formula & symmetry & system & functional & result & experiment \\
\hline
Al1 Au1 Ga2 Sb4 & C2/m & - & vdW-DF-C09 & DOS near E_F (about ±0.2 eV) 0.503 states/eV per atom & - \\
zinc sulfate & I4̄ & - & PET-MAD-S 1.6 (machine-learned potential) & cell volume per atom 14.8 Å³ per atom & ZnSO4 (Pnma): volume 11.48 Å³/atom (diffraction) \\
Al1 Co1 Cu1 Ni1 & Pmmm & - & MS-PBEl & DOS near E_F (about ±0.2 eV) 0.547 states/eV per atom; Fermi velocity averaged over the Fermi surface 3.097 10⁵ m/s; spin polarisation in the vicinity of the Fermi level -56.06 %; highest spin magnetic moment among all atomic sites 1.186 Bohr magnetons & - \\
Hf2 S3 Ti1 & P6̄2c & - & r2SCAN meta-GGA & formation energy -1.69 eV atom⁻¹ & - \\
α-arsenic telluride & - & - & HSE06+D3(BJ) & cell volume per atom 26.5 Å³ per atom & volume 28.47 Å³/atom (diffraction) \\
Al2 Ru4 Ta1 Ti1 & P4/mmm & - & DFT (PBEsol) & intrinsic resistivity at 300 K 19.3 μΩ·cm & - \\
C5 Mo2 Ta2 W1 & P3m1 & - & HSE06 hybrid DFT & DOS near E_F (about ±0.2 eV) 0.328 states/eV per atom & - \\
B19 TiPd & Pmma & +3.38% shear strain between [001] and [100] & PBEsol+DMFT & largest screened d-shell local moment in the paramagnetic phase 0.320 Bohr magnetons; largest instantaneous d-shell moment m_inst 1.678 Bohr magnetons; effective mass enhancement 1.284 & - \\
Cu2 Mg1 S2 Se2 Si1 & Fmm2 & - & DFT-LDA & electron effective mass m* 0.17 m_e & - \\
AuTaF6 & P42/mcm & - & r2SCAN meta-GGA & electron effective mass m* 0.71 m_e & - \\
Al9 Cu1 Ti2 & P3̄m1 & - & DFT (PBEsol) & DOS near E_F (about ±0.4 eV) 0.420 states/eV per atom; polycrystalline shear modulus in the Voigt-Reuss-Hill approximation 68.22 GPa; Hill Young's modulus E_H 169.1 GPa; elastic stiffness constant C11 218.6 GPa; elastic stiffness constant C12 65.54 GPa; elastic stiffness constant C13 50.52 GPa & - \\
beta-aluminum titanate & - & uniaxial strain ε = +1.2% along [010] & r2SCAN meta-GGA & static relative permittivity 14.8 & - \\
K2 S4 Sn1 Th1 & P2/m & - & SevenNet-0 (machine-learned potential) & formation energy -1.37 eV atom⁻¹ & - \\
Mo2 V2 W1 & R3̄m & - & r2SCAN meta-GGA & computed E_g 0.00 eV & - \\
Rb2 Sb1 Te4 Y1 & P2/m & - & DFT-LDA & electron effective mass m* 0.20 m_e & - \\
Ag1 O1 Rb5 S1 Te1 & P4mm & - & r2SCAN meta-GGA & formation energy -1.07 eV atom⁻¹ & - \\